First-principles data

Calculations on AgIn5Li2 (space group #139) with DFT-PBEsol yield a density of states within about 0.4 eV of the Fermi level of 0.344 states/eV per atom, a highest zone-centre vibration of the computed cell of 271.9 cm⁻¹ and an energy of mixing from LiAg3 and LiIn3 in the Pm-3m structure of -2.205 meV/atom.
Calculations on ordered Hf0.5Zr0.5N (space group #187) with revPBE yield a density of states within about 0.4 eV of the Fermi level of 0.248 states/eV per atom.
With DFT (r2SCAN), we obtain for TaWC (space group P3m1) a density of states within about 0.4 eV of the Fermi level of 0.335 states/eV per atom.
Calculations on a Cr atom occupying a vanadium lattice site (site 2 of 2) in N5Nb2TaV2 (space group #156) (x_Cr = 25%) with DFT (r2SCAN) (remark: doubtful: the average over energy may be far from the value at the Fermi level itself, and can even change the other way) yield a density of states within about 0.4 eV of the Fermi level of 0.229 states/eV per atom.
As measured, Ni0.5Pt0.5 (alloy, Fm-3m) has an ordered moment of 0.28 μB (for Ni, magnetic diffuse neutron scattering). With AM05, we obtain for L10 NiPt a density of states within about 0.4 eV of the Fermi level of 1.544 states/eV per atom, a spin polarisation near the Fermi level of -42.13 % and a largest spin moment on one atom of 0.726 μB.
With PW91, we obtain for the neutral In vacancy in ordered In0.5Ga0.5Te (space group #166) (periodic cell with 28 atoms) (remark: doubtful) a density of states within about 0.4 eV of the Fermi level of 0.330 states/eV per atom.
Calculations on a Ga atom occupying a Si lattice site in AlSiSr (space group #187) (site fraction 1/8) with DFT (r2SCAN) yield a density of states within about 0.4 eV of the Fermi level of 0.352 states/eV per atom.
Calculations on Ge (space group Ia-3) with DFT-PBEsol yield a density of states within about 0.4 eV of the Fermi level of 0.246 states/eV per atom.
With TPSS, we obtain for C3NbV3W2 (space group #146) a density of states within about 0.4 eV of the Fermi level of 0.479 states/eV per atom and an energy of mixing from NbVC and WVC in the P3m1 structure of -8.020 meV/atom.
With DFT (r2SCAN), we obtain for Ba5Sn3 (space group #69) a density of states within about 0.4 eV of the Fermi level of 0.460 states/eV per atom.
With DFT-PBE, we obtain for an Al atom occupying a Si lattice site (site 3 of 8) in Hf3Pd2Si8Zr3 (space group #6) (x_Al = 6.25%) a density of states within about 0.4 eV of the Fermi level of 0.402 states/eV per atom.
With rev-vdW-DF2, we obtain for a Sb atom occupying a S lattice site (next to 3 W) in S4TaW (space group #187) (x_Sb = 25%) a density of states within about 0.4 eV of the Fermi level of 0.631 states/eV per atom.
Calculations on shandite-type Ni3Sn2S2 (space group R-3m) with DFT-PBE (remark: doubtful) yield a density of states within about 0.4 eV of the Fermi level of 0.473 states/eV per atom.
With revPBE, we obtain for CoSi2 (space group #166) (at a (111) biaxial strain of -2.25%) a density of states within about 0.4 eV of the Fermi level of 0.349 states/eV per atom.
With DFT-PBEsol, we obtain for Pd3PtRu2Si3 (space group #38) a density of states within about 0.4 eV of the Fermi level of 0.597 states/eV per atom.
Calculations on CoNiSi4 (space group #123) (at a (001) biaxial strain of -2%) with PW91 yield a density of states within about 0.4 eV of the Fermi level of 0.185 states/eV per atom.